Calculated properties

Calculations on a substitutional P impurity at the S site (P_S) in Pt₃K₂S₄ (space group Fmmm) with the study of a defect (r2SCAN, against HSE06's band edges) yield a ΔEf of the defect at midgap under optimal growth conditions for its formation of 0.94 eV.
Calculations on Ti₂Dy₁₂Si₁₀O₄₁ (space group C2/m) with r²SCAN (remark: 4f moments left out) yield a net magnetization of 0.0 μB per atom.
With r2SCAN+rVV10, we obtain for BeRbP (space group P4/nmm) a heat of formation of -0.5 eV atom⁻¹.
Calculations on Ba₈O₁₅ (space group C2/m) with r²SCAN yield a B0 of 72 GPa.
With HSE06, we obtain for Cd₁₅Hg₁₁Te₂₀Se₆ (space group R3m) a theoretical min. direct gap of 0.73 eV.
Calculations on Fe₄Lu₃TbSi₈ (space group Pm) with r²SCAN yield an average volume per atom of 16 Å3/atom.
With r²SCAN, we obtain for Re₃WZr₂(011̄2) (space group R3̄) a vacuum work function of 4.2 eV.
Calculations on GeMo₂O₆ (space group Pbcn) with r²SCAN yield an average volume per atom of 10 Å3/atom.
With r²SCAN, we obtain for Pb7Ti3O7I12 (space group P-3) a density ρ of 5.42 g/cc, an E_compound − E_competing phases of 39 meV per atom and an atomization energy per atom of 3.94 eV atom⁻¹.
Calculations on W₃Ti₂RbN₆ (space group P6̄m2) with r²SCAN yield a theoretical band-gap energy of 0.0 eV.
Calculations on ZnCo₈V₁₂Si₃(011̄5) (space group R3̄m) with r²SCAN yield a specific surface energy of 2.6 J m⁻².
Calculations on Ba3Ca4H12BrCl (space group I4mm) with HSE06 yield a theoretical band-gap energy of 1.3 eV.
With PBEsol, we obtain for AlCuAu₂(110) (space group Pmm2) a vacuum work function of 4.8 eV.
Calculations on SnAlRh₂ (space group P4/mmm) with r²SCAN yield a modulus of rigidity of 49.8 GPa and an E of 137 GPa.
Calculations on MoNaN₂(101̄1) (space group P6₃/mmc) with r²SCAN yield a specific surface energy of 0.8 J m⁻².
With PBEsol, we obtain for iron monosilicide (FeSi) (space group Pm3̄m) a B0 of 261 GPa. Experiment gives it a bulk modulus of 225 GPa (powder, experimental equation of state to 67 GPa).